| Compound | Symmetry | System | measured | Theory | Remark | Result |
|---|---|---|---|---|---|---|
| Bi2S3 | - | sheet | - | DFT-PBE | - | mean in-plane Young's modulus of the sheet 66.87 N/m |
| BaPS3 | P21/c | - | a = 6.746 Å (single crystal, 298 K, single-crystal XRD, on the paper's own axes) | DFT-PBEsol | - | lattice constant a 6.652 Å; lattice constant b 7.606 Å; lattice constant c 11.79 Å; density 3.519 g/cm³; mean distance to the nearest neighbour 2.256 Å; β of the conventional cell 123.2 ° |
| InAl5N6 | P3m1 | - | - | HSE06@PBE | - | theoretical band gap 2.62 eV |
| alpha-CdSO4 | - | - | volume = 12.12 Å³/atom (diffraction) | SevenNet-0 (machine-learned potential) | - | volume 13.1 Å³ per atom |
| PbZnSeTe | R3m | - | - | DFT-PBE | - | theoretical smallest direct gap 0.915 eV |
| 1T'-TaTe2 | - | under uniaxial strain of +2% in the [100] direction | - | DFT (LDA) | - | density of states within about 0.2 eV of the Fermi level 0.360 states/eV per atom |
| ordered Si0.5Sn0.5 | Pm-3m | - | - | GFN1-xTB (tight binding) | - | shear modulus (Hill average) 26.64 GPa; Young's modulus (Hill average) 75.70 GPa; energy relative to the P3m1 structure -111.6 meV/atom; Poisson's ratio (Hill average) 0.421 |
| Zn2CdMg3Se6 | P3m1 | - | - | DFT-PBEsol | - | volume 25.2 Å³ per atom |
| CSi7 | Amm2 | biaxially strained by +2.4% in the (100) plane | - | DFT (LDA) | - | density of states within about 0.2 eV of the Fermi level 0.097 states/eV per atom; energy relative to the unstrained cell 14.70 meV/atom; mean in-plane stress, positive in tension 5.620 GPa |
| La2CoAlO6 | P4/mmm | - | - | DFT-PBE | - | density 6.830 g/cm³; mean distance to the nearest neighbour 2.065 Å; lattice constant a 3.824 Å; lattice constant c 7.643 Å; mean distance from the Co site to its 6 nearest neighbours 1.913 Å |
| ordered TaAs0.5P0.5 | P-6m2 | +3% strain along [11-20], no Poisson relaxation | - | DFT-PBE | - | density of states within about 0.2 eV of the Fermi level 0.160 states/eV per atom; mean Fermi velocity 3.615 10⁵ m/s |
| B2 MoTa | - | shear strain of +3.6% between the [001] and [110] directions | - | DFT-PBE | without LO-TO splitting | highest zone-center phonon 225 cm⁻¹ |
| B2 ZnMn | - | biaxially strained by +0.8% in the (001) plane | - | MACE-MPA-0 (machine-learned potential) | - | highest zone-centre vibration of the computed cell 221.8 cm⁻¹; energy relative to the unstrained cell 0.081 meV/atom; mean in-plane stress, positive in tension 0.149 GPa |
| InGaAl4N6 | P3m1 | - | - | DFT-PBEsol | - | formation energy -1.06 eV per atom |
| NbVCB | R3m | - | - | BLYP | - | mean Fermi velocity 3.581 10⁵ m/s |
| SnSi3C2Ge2 | P3m1 | - | - | DFT-PBEsol | - | lattice constant a 3.600 Å; lattice constant c 12.09 Å; density 4.557 g/cm³; mean distance to the nearest neighbour 2.147 Å |